Computed values

crystal; space group; observed; theory; formation energy from the elements [eV atom⁻¹]
NaCa2Br5; Cmcm; -; HSE; -2.08
Cu3Ti-type Cu3Sn; -; formation enthalpy = -32.8 kJ/mol (orthorhombic Cu3Ti type); r²SCAN; 0.03
ordered Ge0.5Si0.5As; Pnma, orthorhombic; -; r2SCAN+rVV10; -0.06
Ag3Sn; I4/mmm, tetragonal; Ag3Sn (Pmmn): formation enthalpy = -18.8 kJ/mol (extrapolated from measurements at 327 to 427 K, at 298 K, by electromotive force measurements); r2SCAN+rVV10; 0.02
TlInF6; P21/m, monoclinic; -; r²SCAN; -2.39
fayalite (ferrous orthosilicate); -; formation enthalpy = -1480 kJ/mol (orthorhombic); r2SCAN+U; -2.20
BaAg3; Pmma, orthorhombic; -; r2SCAN+rVV10; -0.16
ordered In1.5Al0.5S3; I41/amd, tetragonal; -; r²SCAN; -0.87
Be2MoO4; Pnma; -; r²SCAN; -2.26
BiRh3O6; C2/m, monoclinic; -; r²SCAN; -0.91
LiTaO2; R3m, rhombohedral; -; HSE; -2.44
YI2; I4/mmm, tetragonal; -; rev-vdW-DF2; -1.22
CuRu3O12; R3c, rhombohedral; -; r2SCAN+U; -0.78
ordered Zr0.5Ti0.5O2; I41/a, tetragonal; ZrTiO4 (Pbcn): formation enthalpy = -2024.1 kJ/mol, or -3.4964 eV/atom (298 K); r2SCAN+rVV10; -3.58
Na4Li8Sn3P; Pm-3m, cubic; -; r²SCAN; -0.40
C2ON2; Pbcn, orthorhombic; -; r²SCAN; 0.03
Be5Te4Se; R3m; -; r2SCAN+rVV10; -0.53
Li12Ca2La2Te3; P4/nmm; -; r²SCAN; -0.57
GeF2; P212121; formation enthalpy = -157.35 kcal/mol (298 K); r2SCAN+D4; -2.20
La2Si3O9; P63/m, hexagonal; -; r2SCAN0; -3.43
technetium ditelluride; C2/m, monoclinic; -; vdW-DF3-opt2; -0.16
SmPd5Au4; Cmmm; -; r²SCAN; -0.38
ordered Ga0.5Al0.5F3; Imma, orthorhombic; -; r²SCAN; -3.37
Hf2ZrN4; Fd-3m, cubic; -; r2SCANh; -1.86